When Li2ZrSO6 (space group R3) is calculated with DFT-LDA (remark: doubtful: it includes the strain energy of another functional's geometry), the ΔE_f is -2.33 eV per atom.
We ran PET-MAD-S 1.6 (machine-learned potential) on Y (yttrium) (space group R-3m) (at a pressure of 6 GPa) and found that its average volume per atom is 28.8 Å³/atom. Experimentally, Y (P63/mmc) at ambient pressure has a volume of 33.01 Å³/atom (diffraction).
We ran GGA-PBEsol on NaAsF6 (sodium hexafluoroarsenate) (space group Fm-3m) and found that its calculated density is 2.658 g/cc and its ⟨d_NN⟩ (As site, 6-fold coordination) is 1.756 Å.
We ran DFT-LDA on fluorite-type cobalt disilicide (space group Fm-3m) (uniaxial strain ε = -0.5% along [111]) and found that its lowest ω_opt(Γ) (< 0 if imaginary) is 351.0 cm⁻¹.